Computed values

Formula, Symmetry, Theory, Result, expt.
Cs2SnH2F4, C2/m, r²SCAN+rVV10, atomic volume 18.4 A^3/atom, -
rhombohedral Th2AsS, R-3m, "phonons alone in r²SCAN, at 300 K", mean free path of conduction electrons at room temperature with the r2SCAN meta-GGA 7.1 nm, -
trigonal LuBi(PO4)2, P3221, DFT-r2SCAN, ion-clamped dielectric constant 3.20; lowest optical phonon frequency at Γ 38 cm^-1; wavenumber of the highest vibrational mode at the Brillouin zone center with TO–LO splitting 1159 cm^-1, -
hexagonal ZrNiP, P63/mmc, DFT-PBEsol, electron-phonon resistivity at room temperature along the direction of highest conductivity 31.60 uOhm cm; resistivity anisotropy ρ_max/ρ_min 1.29; phonon-limited electrical resistivity at 77 K from the Ziman formula 4.61 uOhm cm; phonon-limited (1/ρ)(dρ/dT) at room temperature 0.38 % per K; τ_Drude(300 K) 7.7 fs; unscreened plasma energy ħω_p calculated with the PBEsol functional 4.14 eV, -
orthorhombic GaTeCl, Pnnm, HSE06+D3, net magnetic moment μ 0.00 μB per atom, -
InGaSe2, R3m, r²SCAN+rVV10, formation energy per atom -0.64 eV atom⁻¹, -
rhombohedral CaZrAl4, R-3m, anisotropic Eliashberg theory in PBEsol, superconducting critical temperature Tc (anisotropic Migdal–Eliashberg) 0.0 K, -
rhombohedral PtCdSn, R-3m, "r²SCAN, for the best-conducting or the mean polarisation", lowest plasmon excitation energy (polarization-averaged or polarized along the best-conducting direction) 12.29 eV, -
trigonal Li2CaC6P, P3m1, r²SCAN+rVV10, ρ 2.15 g/cm³; decomposition energy ΔEd (compound minus competing phases) 34 meV/atom; cohesive energy 5.87 eV atom⁻¹; N(EF) 0.16 per eV per atom, -
orthorhombic NiSi2P3, Cmc21, "PBEsol, Reuss's bound at 300 K", Reuss-averaged bulk modulus at room temperature (PBEsol) 110.5 GPa, -
A15 Mo3Ge, -, linear response in PBEsol, EPC constant λ 0.45, "electron–phonon coupling constant 0.46 (A15, by McMillan's formula, disordered sample, residual resistivity about 45 uohm cm, mu*=0.1)"
monoclinic InPS4, Pc, DFT-HSE06, computed E_gap 3.27 eV, InPS4 (I-4): band gap 3.44 eV
orthorhombic LiAuS, Fddd, r²SCAN+D4, electron density-of-states effective mass 0.23 m₀; minimum energy separation to the next conduction band for states near the CBM 0.72 eV; smallest principal value of the conduction-band effective mass tensor 0.17 m₀; maximum directional electron effective mass 0.42 m₀; energy separation to the next conduction band at the CBM 0.81 eV; DOS effective mass md* for holes 1.40 m₀, -
orthorhombic NaHfZr2N4, Cmmm, DFT-r2SCAN, atomic volume 12.0 A^3/atom, -
rhombohedral Li2Cu2H, R-3m, "phonons alone in r²SCAN, at 300 K", mean free path of conduction electrons at room temperature with the r2SCAN meta-GGA 21.3 nm, -
monoclinic Bi3CdO5I, P21, r²SCAN+D4, atomic volume 19.8 A^3/atom, -